Computed values

| compound | symmetry | system | theory | result | measured |
|---|---|---|---|---|---|
| NaBaSiP2 | No. 69 | - | r²SCAN | V/N 26 Å^3/atom | - |
| BaCaNi4P4 | No. 123 | - | GGA-PBEsol | V/N 16 Å^3/atom | - |
| gamma-MnO2 | No. 12 | - | HSE | max. atomic moment 2.58 μB; μ_0M 0.41 T; min(E_non-FM) − E_FM -28 meV per magnetic atom | MnO2 (P42/mnm): ordered moment 2.34 μB (for Mn) |
| Zr5Ir3S | No. 193 | - | a learned potential, Reuss's bound at 300 K, on a structure that the potential relaxed and DFT didn't | Reuss-averaged bulk modulus B_R at 300 K (ML potential) 167.6 GPa | - |
| CdCN2 | No. 166 | compare: mixture | PBE against the same mixture | ΔE_PBE vs. competing-phase mixture 119 meV/atom | - |
| KGe5As5P2 | No. 26 | - | r2SCAN+rVV10 | calculated electronic band gap 1.5 eV | - |
| TaON | I41md | - | HSE06+D3 | calculated electronic band gap 2.6 eV | TaON (P21/c): band gap 2.5 eV |
| Sr2Mg3CdAs4 | P3m1 | - | r2SCAN+rVV10 | calculated density 4.40 g/cm³; ΔE vs. competing phases -3 meV/atom; cohesive energy of the solid 3.36 eV atom⁻¹ | - |
| Mg2PtIn2 | No. 123 | - | r²SCAN | magnetic moment 0.0 μB per atom | - |
| NaCaAs | No. 62 | - | HSE | calculated electronic band gap 1.8 eV | - |
| KNaAg2Cl4 | No. 123 | - | r²SCAN | calculated smallest direct gap 3.65 eV | - |
| Ba2NH | R-3m | - | r2SCAN+rVV10 | calculated density 5.11 g/cm³; ΔE vs. competing phases 19 meV/atom; cohesive energy of the solid 3.61 eV atom⁻¹ | - |